compound; space group; system; theory; remark; result; experimental value
Be2CuGaS4; I-42m; -; PBEsol; -; bulk elastic modulus 93 GPa; -
C2KPtRb; P3m1; -; PET-MAD-S 1.6 (machine-learned potential); -; wavenumber of the lowest-lying optical phonon at the Brillouin zone centre (negative if imaginary) 43.98 cm^-1; -
B2NP; Pmc2_1; -1.2% biaxial strain in the (100) plane; PBEsol; -; calculated lowest direct bandgap 0.726 eV; -
AuAg4Sn; C2/m; -; HSE06; -; atomic volume 18.5 Å³/atom; -
Cd2Fe3Si; R-3m; -; PBEsol; -; atomic volume 13.8 Å³/atom; -
Rh5Zn; P4/mmm; -; PBEsol; -; atomic volume 13.4 Å³/atom; -
AuCaMgSi2; I-4m2; -; TPSS; -; atomic volume 19.4 Å³/atom; -
Te (tellurium); C2; -; PET-OMAD-S (machine-learned potential); -; "Hill shear modulus 27.01 GPa; E_Hill 63.72 GPa; VRH Poisson's ratio 0.179; longitudinal sound velocity vl (polycrystalline) 3.222 km s⁻¹; shear sound speed (polycrystalline) 2.014 km s⁻¹; Debye temperature from elastic constants 208.4 K"; "Te (P3121): Young's modulus = 41 GPa, longitudinal speed of sound = 2610 m/s; Te (P3221): transverse speed of sound = 1.41 km/s (polycrystal, 98% dense, ultrasonic pulse-echo); Te (hexagonal, P3121): Poisson's ratio = 0.33; Te (trigonal, P3121): shear modulus = 16 GPa, Debye temperature = 153 K"
CeHSe; P6_3/mmc; -; MACE-MPA-0 (machine-learned potential); without LO-TO splitting; top zone-centre optical mode 1006 cm^-1; -
Al3GaRh4; P4/mmm; -; PBEsol; -; atomic volume 13.2 Å³/atom; -
CaHg2; C2/m; -; HSE06; doubtful; atomic volume 25.7 Å³/atom; -
Ag2LiSi; Fm-3m; on the lattice of LiCu2Si; AM05; -; calculated electronic band gap 0.00 eV; -
NbSi; P213; -; rSCAN; -; density of electronic states g(E) within roughly 0.2 eV on either side of the Fermi level 0.429 states/eV per atom; -
AsBr6Li2Rb; R-3; -; PET-OMAD-S (machine-learned potential); -; atomic volume 31.5 Å³/atom; -
Heusler Co2MnSi; -; +3% biaxial strain in the (110) plane; PBEsol; without LO-TO splitting; top zone-centre optical mode 341 cm^-1; -
CdSiF6; R-3; -; DD-RSH-CAM; -; calculated lowest direct bandgap 12.51 eV; -